First-principles data

Calculations on CuTa$_{2}$O$_{6}$ (space group C2/m, no. 12) with r2SCAN+U yield a mean spins with what they induce (Cu) of 1 μB.

With DFT-r2SCAN, we obtain for CaPd$_{6}$Sb$_{4}$ (space group P-6m2, no. 187) a plasma frequency of 3.97 eV, a rms Fermi velocity of 5.60 ×10⁵ m/s, a resistivity times mean free path of 18.2 ×10⁻¹⁶ Ω m², a lowest plasma frequency of 3.69 eV, a highest plasma frequency of 4.47 eV and a resistivity times mean free path along best axis of 14.5 ×10⁻¹⁶ Ω m².

Measurements on MoAlB (Cmcm) find a shear modulus of 151.2 GPa (layered orthorhombic MoAlB, ceramic, 300 K, resonant ultrasound spectroscopy), a Young's modulus of 372.9 GPa (layered orthorhombic MoAlB, ceramic, 300 K, resonant ultrasound spectroscopy), a density of 6.373 g/cm³ and a bulk modulus of 232.9 GPa (layered orthorhombic MoAlB, ceramic, 300 K, resonant ultrasound spectroscopy). Calculations on MoAlB MAB phase with DFT-r2SCAN yield a shear modulus of 154 GPa, a Young's modulus of 377 GPa, a Poisson ratio of 0.22, a density of 6.41 g/cm³, a hydrostatic bulk modulus of 225 GPa and a universal anisotropy index of 0.32.

With r2SCAN+rVV10, we obtain for Th$_{2}$CBr$_{3}$ (space group C2/m, no. 12) a volume of 28.3 Å³ per atom.

Calculations on ordered Hf$_{0.5}$Ti$_{0.5}$N (space group P6$_{3}$/mmc, no. 194) with DFT-r2SCAN yield a colour CIELAB (L*) of 84, a colour CIELAB (a*) of -1, a colour CIELAB (b*) of 10 and a colour CIELAB (C*) of 10.

Calculations on ordered LiMg$_{0.5}$Zn$_{0.5}$As (space group P-4m2, no. 115) with DFT-HSE06 yield a calculated band gap of 1.80 eV.

With r2SCAN shifted to the HSE06 gap, we obtain for Nb3O7Cl (space group Pnma) a refractive index at long wavelengths of 2.20, an electronic permittivity of 4.83, a refractive index at 589 nm of 2.29, a birefringence at long wavelengths of 0.117, a birefringence at 589 nm of 0.143 and a Abbe number of 17.

Calculations on LiSO$_{3}$F (space group C2/m, no. 12) with r2SCAN with spin–orbit coupling yield a valence spin splitting of 0.00 meV, a valence spin splitting coefficient α of 0.00 eV Å, a conduction spin splitting of 0.00 meV and a conduction spin splitting coefficient α of 0.00 eV Å.

With DFT-r2SCAN, we obtain for perovskite LaErO$_{3}$ a mean Bader basin volume (La) of 18.8 Å³, a mean Bader basin volume (Er) of 12.3 Å³ and a mean Bader basin volume (O) of 14.5 Å³.

Calculations on ScCu$_{2}$Zn$_{5}$ (space group Immm, no. 71) with DFT-r2SCAN yield a unscreened plasma energy of free electrons of 6.10 eV, a least unscreened plasma energy over polarisations of 5.44 eV, a lowest plasmon of 12.67 eV, a plasmonic quality −ε1/ε2 at 633 nm of 0.38, a sunlight absorbed by an opaque piece of 33 % and a daylight through a 10 nm film of 22 %.

With DFT-r2SCAN, we obtain for Nb$_{2}$Pd$_{8}$In (space group C2/m, no. 12) a nearest neighbours (Nb–Pd) of 2.66 Å and a nearest neighbours (Pd–In) of 2.79 Å.

With r2SCAN+rVV10, we obtain for AlNSCl$_{3}$ (space group P2$_{1}$/c, no. 14) an electrons per atom (filled shells, Al 3p) of 0.9, a band centre from the valence band top (filled shells, Al 3p) of -2.63 eV, an electrons per atom (filled shells, N 2p) of 3.7, a band centre from the valence band top (filled shells, N 2p) of -4.48 eV, an electrons per atom (filled shells, S 3p) of 3.0 and a band centre from the valence band top (filled shells, S 3p) of -3.78 eV.